DFT results

Substitutional Gd on the Ta site (site 2 of 2) in 4Hb-tantalum disulfide (6.25% Gd-doped) was studied in r2SCAN+D3(BJ), where its maximum site-projected spin moment equals 6.788 μ_B.
Within LDA, Bi$_{2}$MnS$_{4}$ (I4$_{1}$/amd, #141) is found to have a maximum site-projected spin moment of 4.362 μ_B.
Within WC, CrO$_{5}$P (Cc, #9) is found to have a maximum site-projected spin moment of 0.983 μ_B.
Within HSE06, CoFe$_{4}$NiPd$_{2}$ (P4/mmm, #123) is found to have a maximum site-projected spin moment of 3.317 μ_B.
Within TPSS, SrB2MnO6 (R-3) is found to have a maximum site-projected spin moment of 2.708 μ_B.
Within PBEsol+U, a free-standing 2D crystal of ClFeO$_{4}$W (P4/nmm, #129) (N = 2 layers) (remark: not the ground state) is found to have a maximum site-projected spin moment of 4.332 μ_B.
Within MVS, a neutral vacancy on the Cd sublattice in CCdFKO$_{3}$ (P$\bar{6}$c2, #188) (supercell of 42 atoms) is found to have a maximum site-projected spin moment of 0.170 μ_B.
AgNi2GaF8 (Cmmm) was studied in r2SCAN, where its maximum site-projected spin moment equals 1.758 μ_B.
Within r2SCAN+rVV10, O$_{6}$Sc$_{3}$V (R$\bar{3}$, #148) is found to have a maximum site-projected spin moment of 1.621 μ_B.
Within HSE06, the (11$\bar{2}$0) surface plane of N$_{2}$SbU$_{2}$ (P$\bar{3}$m1, #164) (3.8 Å thick) is found to have a maximum site-projected spin moment of 1.425 μ_B.
A neutral vacancy on the Ga sublattice (site 5 of 5) in AlGa$_{5}$InSb$_{7}$ (Cm, #8) (supercell of 42 atoms) was studied in r2SCAN, where its maximum site-projected spin moment equals 0.129 μ_B.
The (10$\bar{1}$0) surface plane of GdLa$_{2}$O$_{3}$ (P$\bar{3}$m1, #164) (6.1 Å thick) was studied in PBEsol (remark: doubtful: the result may have an error that comes from the set-up or the analysis), where its maximum site-projected spin moment equals 6.805 μ_B.
Within PBEsol, Mg$_{3}$MnO$_{4}$ (Cmmm, #65) is found to have a maximum site-projected spin moment of 4.212 μ_B.
Within HISS, Hf$_{2}$MoO$_{6}$ (C2/m, #12) (remark: doubtful: the result may have an error that comes from the set-up or the analysis) is found to have a maximum site-projected spin moment of 1.293 μ_B.
A free-standing 2D crystal of PdTe$_{4}$V was studied in HISS, where its maximum site-projected spin moment equals 1.655 μ_B.
The (100) surface plane of AuMnO$_{3}$ (P2$_{1}$/m, #11) (8.9 Å thick) was studied in r2SCAN+rVV10 (remark: not the ground state), where its maximum site-projected spin moment equals 3.771 μ_B.
Within r2SCAN, a neutral vacancy on the Rb sublattice (12-fold site) in NaO$_{2}$Rb$_{5}$Te (P4/mmm, #123) (supercell of 36 atoms) is found to have a maximum site-projected spin moment of 0.413 μ_B.
Within LDA, substitutional Mn on the Ti site in K$_{2}$O$_{6}$SnTi (P4mm, #99) (1 of 4 replaced) is found to have a maximum site-projected spin moment of 0.000 μ_B.
The (11$\bar{2}$0) surface plane of manganese selenide (P6$_{3}$/mmc, #194) (3.8 Å thick) was studied in HSE06 (remark: not the ground state), where its maximum site-projected spin moment equals 4.353 μ_B.
As measured, KO3U (Pm-3m) has an ordered moment of 0.2 μB (for U, low-temperature neutron powder diffraction). KO$_{3}$U (Pm$\bar{3}$m, #221) was studied in r2SCAN, where its maximum site-projected spin moment equals 0.878 μ_B.
CaGe$_{2}$MnO$_{7}$ (C2, #5) was studied in BEEF-vdW, where its maximum site-projected spin moment equals 2.700 μ_B.
Within r2SCAN+rVV10, CaCrO$_{7}$P$_{2}$ (P$\bar{1}$, #2) (remark: not the ground state) is found to have a maximum site-projected spin moment of 3.285 μ_B.
Within AM05, BaO$_{4}$Ru (I4$_{1}$/a, #88) (remark: not the ground state) is found to have a maximum site-projected spin moment of 1.016 μ_B.
Substitutional In on the Zn site in Cs$_{2}$F$_{6}$MnZn (Fm$\bar{3}$m, #225) (1 of 4 replaced) was studied in r2SCAN, where its maximum site-projected spin moment equals 4.478 μ_B.
Within SOGGA, NiSb$_{15}$Te$_{12}$ (Cm, #8) (remark: doubtful) is found to have a maximum site-projected spin moment of 0.062 μ_B.
The (110) surface plane of MoO$_{4}$Zr (I4$_{1}$/amd, #141) (5.3 Å thick) was studied in PBEsol, where its maximum site-projected spin moment equals 1.344 μ_B.
TlFeBr4 (Pnna) was studied in r2SCAN (remark: not the ground state), where its maximum site-projected spin moment equals 3.854 μ_B.
Substitutional Zn on the Li site in Br$_{4}$Li$_{2}$Mn (Cmmm, #65) (1 of 8 replaced) was studied in r2SCAN, where its maximum site-projected spin moment equals 4.598 μ_B.
CoSeBr (Pmmn) was studied in HSE06, where its maximum site-projected spin moment equals 0.030 μ_B.
CuF$_{4}$Sr (I4/mcm, #140) was studied in r2SCAN+D3(BJ), where its maximum site-projected spin moment equals 0.774 μ_B.
Within PBEsol, the (101) surface plane of F$_{8}$Fe$_{2}$Mn (I$\bar{4}$2m, #121) (8.7 Å thick) (remark: not the ground state; doubtful: the result may have an error that comes from the set-up or the analysis) is found to have a maximum site-projected spin moment of 3.758 μ_B.
As$_{2}$CsS$_{7}$V (C2, #5) was studied in TM, where its maximum site-projected spin moment equals 1.726 μ_B.